Simulation summary

compound	space group	case	functional	remark	result	expt.
CdIn4P4S	R3m	Al substituting for In (site 4 of 4), 1 in 16	HSE	-	calculated widest gap near the Fermi level 1.386 eV; calculated gap between filled and empty levels 1.386 eV	-
HgO₄W	C2/c, monoclinic	nitrogen-for-oxygen substitution (NO) (4-fold site), 1/16 substitution	HSE	-	calculated widest gap near the Fermi level 2.349 eV; calculated gap between filled and empty levels 2.349 eV; net spin moment of the cell 1 μB; largest spin moment on one atom 0.714 μB	-
scheelite-type O₄VY	-	selenium-for-oxygen substitution (Se_{O}), 1/16 substitution	HSE	-	calculated widest gap near the Fermi level 2.460 eV; calculated gap between filled and empty levels 2.460 eV	undoped O4VY (I41/amd): optical gap 3.7 eV (powder, 295 K, inflection point of the photoluminescence excitation edge)
Cl₃InK	R3, rhombohedral	bromine-for-chlorine substitution (BrCl) (site 2 of 2), x_Br = 8.33%	PBE0	-	calculated widest gap near the Fermi level 3.877 eV; calculated gap between filled and empty levels 3.877 eV	-
Al₄As₃Ga₂P₃	Pmm2, orthorhombic	tin-for-gallium substitution (SnGa) (next to 2 As and 2 P), 1/4 substitution	TASK	-	calculated widest gap near the Fermi level 1.651 eV; calculated gap between filled and empty levels 0.000 eV	-
Br₂CuFeI₂	P1, triclinic	sulfur-for-iodine substitution (SI) (site 1 of 2), 1/8 substitution	B3LYP	-	calculated widest gap near the Fermi level 1.548 eV; calculated gap between filled and empty levels 1.548 eV; net spin moment of the cell 1 μB; largest spin moment on one atom 3.823 μB	-
B20 GeRu	-	chlorine-for-germanium substitution (ClGe), x_Cl = 25%	PBE0	doubtful: a hybrid seldom loses a moment, so this one has probably kept a false state from its start	calculated widest gap near the Fermi level 0.540 eV; calculated gap between filled and empty levels 0.000 eV; net spin moment of the cell 0.111 μB; largest spin moment on one atom 0.058 μB	undoped GeRu (B20 cubic, P213): band gap 0.15 eV (ceramic, electrical resistivity)
ordered Ga₀.₈Al₀.₂P₀.₆As₀.₄	Cm, monoclinic	germanium-for-arsenic substitution (GeAs) (next to 4 Ga), 1/6 substitution	r²SCAN	-	calculated widest gap near the Fermi level 1.448 eV; calculated gap between filled and empty levels 0.000 eV	-
Ga8PAs7	I-42m	Be substituting for Ga (next to 3 As and 1 P), 1 in 16	HSE	-	calculated widest gap near the Fermi level 1.581 eV; calculated gap between filled and empty levels 0.000 eV	-
Ga2Al5P7	Imm2	neutral Al interstitial, 28-atom cell	GGA-PBEsol	-	calculated widest gap near the Fermi level 0.719 eV; calculated gap between filled and empty levels 0.000 eV	-
CoH₅Mg₂	P4/nmm, tetragonal	-	HSE	-	calculated widest gap near the Fermi level 1.134 eV; calculated gap between filled and empty levels 1.134 eV	band gap 2.0 eV (empty Mg p-states to valence band edge, X-ray absorption and emission)
HfO₈SnZn₄	P2/m, monoclinic	neutral oxygen vacancy (VO) (next to 1 Sn and 2 Zn), simulation box of 28 atoms	HSE	-	calculated widest gap near the Fermi level 2.736 eV; calculated gap between filled and empty levels 2.736 eV	-